DFT results

## Cd3Zn3SeTe5 (P3m1), at 1.5 GPa
r2SCAN results
volume per atom: 29.9 Å³/atom

## Li2MgGeTe4 (I-4)
mBEEF results
calculated VBM–CBM gap: 1.66 eV

## AgSbF₆ (R3̄), at 3 GPa
r2SCAN results
softest optical mode frequency at q = 0 (negative if unstable): 84.77 cm⁻¹
mean high-frequency relative permittivity: 2.406
direction-averaged n(0): 1.551

## NbTiSi₄ (niobium titanium silicide) (C2/m)
HISS results
bulk modulus K: 180 GPa

## Ta2TiVN4 (P4mm)
PBEsol results
softest optical mode frequency at q = 0 (negative if unstable): 83.04 cm⁻¹

## Ti6N (P-31m), +0.5% biaxial strain in the (0001) plane
HSE06 results
volume per atom: 15.3 Å³/atom

## SrMgTiPt2 (I-4m2)
HSE06 results
volume per atom: 21.1 Å³/atom

## Ba₅P₄ (barium phosphide) (Cmce), +3% biaxial strain in the (001) plane, other dimensions held
HSE06 results
calculated VBM–CBM gap: 1.64 eV

## InS (C2/m)
rVV10 results
softest optical mode frequency at q = 0 (negative if unstable): 43.38 cm⁻¹

## La4Au2O (I4/mmm)
MACE-MPA-0 (machine-learned potential) results
elastic stiffness constant C44: 23.14 GPa
Hill-averaged Poisson ratio: 0.346
v_L (polycrystal): 3.493 km/s
shear sound speed (polycrystalline): 1.694 km/s
θ_D from elastic constants: 188.5 K

## BaSr₃Mg₂As₄ (barium strontium magnesium arsenide) (Cm), -0.75% uniaxial strain along [001]
DD-r2SCANH results
calculated minimum direct band gap: 2.077 eV

## W₇Ge (tungsten germanide) (Pm3̄)
PBEsol results
intrinsic resistivity at 300 K: 29.4 μΩ cm

## Pt5Cu (P4/mmm), on the lattice of Au5Cu
HSE06 results
DOS near E_F (about ±0.2 eV): 1.078 states/eV per atom

## MgHgZnS₃ (magnesium mercury zinc sulfide) (Imm2)
HISS+SOC results
calculated minimum direct band gap: 2.705 eV

## YLu3Zr2P6 (Amm2)
AM05 results
DOS near E_F (about ±0.4 eV): 0.272 states/eV per atom

## Fr2MoOI5 (I4mm), -4.5% uniaxial strain along [110]
HSE06 results
remark: not the ground state
mean transverse strain ε_trans: 1.749 %

## CsHgBrCl₂ (P2₁/m)
r2SCAN results
enthalpy of formation: -1.37 eV per atom

## In₆N₃S₂O (C2/m)
LDA results
calculated VBM–CBM gap: 0.00 eV

## CuZrP₂ (copper zirconium phosphide) (P4/nmm)
PBEsol results
elastic stiffness constant C44: 64.52 GPa
Hill-averaged Poisson ratio: 0.294
v_L (polycrystal): 6.324 km/s
shear sound speed (polycrystalline): 3.414 km/s
θ_D from elastic constants: 463.9 K

## Nb₃Al₂ intermetallic (P4/mbm)
MACE-MPA-0 (machine-learned potential) results
enthalpy of formation: -0.26 eV per atom

## KNa₃N₄Cl₂ (Cm)
PBEsol results
volume per atom: 18.3 Å³/atom

## CsRb₃K₂As₂ (cesium rubidium potassium arsenide) (P3m1)
PBEsol results
remark: without LO-TO splitting
maximum zone-center phonon frequency (no LO-TO splitting): 126 cm⁻¹

## ScGaY2N4 (Cmmm)
PET-OMAD-S (machine-learned potential) results
enthalpy of formation: -1.36 eV per atom

## Ca2Ga2Se5 (P-3m1)
PET-MAD-S 1.6+D3(BJ) (machine-learned potential) results
bulk modulus K: 37 GPa

## NaIrS2 (P-3m1)
PBEsol results
θ_D from elastic constants: 316.6 K

## RhNi₃Zn₄ intermetallic (P4/mmm)
HSE06 results
bulk modulus K: 161 GPa

## Rb₂MgSiS₄ (I4̄2m)
r2SCAN results
remark: without LO-TO splitting
maximum zone-center phonon frequency (no LO-TO splitting): 509 cm⁻¹

## R-Nb₂O₅, -3% uniaxial strain along [001]
HISS results
calculated minimum direct band gap: 5.079 eV
energy relative to the unstrained structure: 11.43 meV/atom
uniaxial stress (+ tensile, − compressive): -9.808 GPa
expt.: unstrained Nb2O5 (orthorhombic T-phase, Pbam): band gap = 3.42 eV (powder, UV-vis spectroscopy)

## Li₄AgCl₅ (lithium silver chloride) (R3m), +2% uniaxial strain along [1-100]
HSE12s results
calculated minimum direct band gap: 4.402 eV

## CsK2Tl2H5 (C2/m)
rev-vdW-DF2 results
remark: doubtful: it includes the strain energy of another functional's geometry
enthalpy of formation: 0.02 eV per atom

## Ba2SrCaS4 (P2/m)
evGW@r2SCAN results
calculated VBM–CBM gap: 4.12 eV

## AgMg₂GaTe₄ (silver magnesium gallium telluride) (I4̄2m)
r2SCAN results
remark: without LO-TO splitting
maximum zone-center phonon frequency (no LO-TO splitting): 259 cm⁻¹